rhombohedral Sb$_{8}$S$_{3}$ (space group R$\bar{3}$m) by r2SCAN+rVV10 → E$_{surf}$ for the lowest-energy termination of the most easily formed face 0.25 J/m2, electron work function for the energetically most favorable surface orientation and termination 4.24 eV
Ti6ON2 (space group P42/mnm), (110) surface by r2SCAN+rVV10 → γ$_{surf}$ 2.66 J/m2
ZrNCl (space group R-3m) by HSE → calculated energy gap 2.73 eV [experimental value: band gap = 2.5 eV]
monoclinic CdSnSbP (space group Cc), (110) face by r2SCAN+rVV10 → electron affinity (semilocal DFT) 3.97 eV, semilocal ionization energy 4.45 eV
tetragonal CoGa$_{3}$ (space group P4$_{2}$/mnm) by r²SCAN → G-modulus 71 GPa, elastic modulus (E) 175 GPa
orthorhombic Pr$_{2}$Zr$_{3}$O$_{8}$Br$_{2}$ (space group Pbcn) by the study of doping limits (r2SCAN, against HSE06's band edges) → n-type dopability limit below the conduction-band minimum (CBM) 1.13 eV, p-type pinning level E$_{pin}$ − E$_{VBM}$ 0.55 eV
tetragonal BaPdTl$_{3}$ (space group I4mm) by r²SCAN → D$_{calc}$ 9.80 g/cm3, ΔE vs. competing phases 8 meV per atom, cohesion energy 2.89 eV per atom, DOS at E$_{F}$ 0.55 per eV per atom
orthorhombic TaOsB (space group Pmma), (311) face by r2SCAN+rVV10 → γ$_{surf}$ 3.13 J/m2
monoclinic ordered SbTe$_{0.5}$S$_{2.5}$ (space group P2$_{1}$/m) by HSE → calculated energy gap 2.24 eV
triclinic In$_{2}$O(PO$_{4}$) (space group P$\bar{1}$) by HSE → calculated minimum direct band gap 3.71 eV, calculated E$_{g}$ (with SOC) 3.44 eV
orthorhombic NiIn$_{2}$O$_{4}$ (space group Imma) by HSE → magnetic moment 0.00 Bohr magnetons per atom
tetragonal Al$_{2}$SnTe (space group I$\bar{4}$2d) by an optimally tuned hybrid (PBE-based) → optimally tuned α$_{SR}$ 25.8 %, second central moment of the Wannier function used in the tuning procedure 5.02 Å²